Calculated properties

We ran PET-OMat-S (machine-learned potential) on Zr$_2$PdSb$_3$ (P$\bar{4}$m2) and found that its V/N is 23 Å3/atom.
We ran r2SCAN on InAl$_2$As$_3$ (Imm2) (biaxial ε$_∥$ = -1.2%, (001) plane) and found that its V/N is 24 Å3/atom.
When Bi2Ti4O11 (C2/m) is calculated with BEEF-vdW, the V/N is 13 Å3/atom. In the lab, it shows a volume of 12.24 Å³/atom (diffraction).
We ran PET-MAD-S 1.6 (machine-learned potential) on Ta$_2$MoN$_3$ (R32) and found that its V/N is 11 Å3/atom.
When Ag$_5$Cu$_3$ (P4/mmm) is calculated with r²SCAN+D4, the V/N is 15 Å3/atom.
We ran PET-MAD-S 1.6 (machine-learned potential) on LaTlS$_2$ (R$\bar{3}$m) and found that its V/N is 29 Å3/atom.
We ran HSE06 on In$_4$Sb$_3$P (Cm) (+2% uniaxial deformation along [001]) and found that its V/N is 33 Å3/atom.
When B27 TiSi (biaxial ε$_∥$ = +1%, (001) plane) is calculated with r2SCAN, the V/N is 15 Å3/atom.
When In$_4$NP$_3$ (R3m) (biaxial ε$_∥$ = +3%, (0001) plane) is calculated with HSE06, the V/N is 24 Å3/atom.
We ran HSE06 on CGe (I2$_1$2$_1$2$_1$) and found that its V/N is 12 Å3/atom.
We ran rVV10 on GeSbSe$_3$ (R$\bar{3}$) and found that its V/N is 28 Å3/atom.
When MgCdZn$_3$S$_5$ (R3m) is calculated with MACE-MPA-0+D3(BJ) (machine-learned potential), the V/N is 21 Å3/atom.